DFT results

Compound & Space group & lab value & Method & E_form [eV atom⁻¹] \\
\hline
lithium manganese sulfide (LiMnS2) & I41/amd & - & r2SCAN & -1.15 \\
BCuO2 delafossite & - & - & r2SCAN+rVV10 & -1.18 \\
mercury zinc arsenide (HgZnAs4) & F222 & - & r2SCAN+rVV10 & -0.04 \\
Ba2Pt3 intermetallic & Cmce & - & r2SCAN+rVV10 & -0.88 \\
iron cobalt silicide (Fe5Co4Si3) & P3m1 & - & r2SCAN & -0.36 \\
H2Rb2SeTe & Pm & - & r2SCAN+rVV10 & -0.73 \\
BaAgP & P63/mmc & - & BEEF-vdW & -0.78 \\
GeI2Y2 & R-3m & - & r2SCAN+D4 & -1.45 \\
α-titanium nitride bromide & - & - & r2SCAN & -1.61 \\
LaCu4PO & P-3m1 & - & r2SCAN+rVV10 & -1.11 \\
lithium palladium hydride (Li3PdH3) & P4/nmm & - & r2SCAN & -0.46 \\
lithium manganese arsenide (LiMnAs) & P4/nmm & - & r2SCAN+rVV10 & -0.70 \\
Br2PY2 & R-3m & - & r2SCAN+rVV10 & -2.04 \\
zinc-blende strontium oxide & - & SrO (Fm-3m): formation enthalpy = -592 kJ/mol (298 K, Kubaschewski thermochemical tables) & HSE06 & -2.59 \\
strontium gallium arsenide (SrGa2As2) & R-3m & - & r2SCAN & -0.78 \\
lithium nickel titanium oxide (Li2Ni2TiO5) & P-1 & - & r2SCAN+U & -2.20 \\
lithium lead bromide (LiPb2Br5) & C2/c & - & r2SCAN+rVV10 & -1.23 \\
cesium dichloroiodide & R-3m & formation enthalpy = -511 kJ/mol, or -1.324 eV/atom (powder, reaction calorimetry with aqueous silver nitrate) & PBE & -1.16 \\
Zr7Ir3 intermetallic & P4/mbm & - & r2SCAN & -0.63 \\
yttrium zirconium hydride (Y3ZrH12) & Imm2 & - & r2SCAN & -0.64 \\
CaCu5-type Fe5Y & - & - & r2SCAN & 0.01 \\
ThIrSn intermetallic & P-62m & - & r2SCAN & -0.97 \\
zirconium tritelluride & P21/m & - & r2SCAN+rVV10 & -0.83 \\
UIr3B2 & P6/mmm & - & r2SCAN & -0.61 \\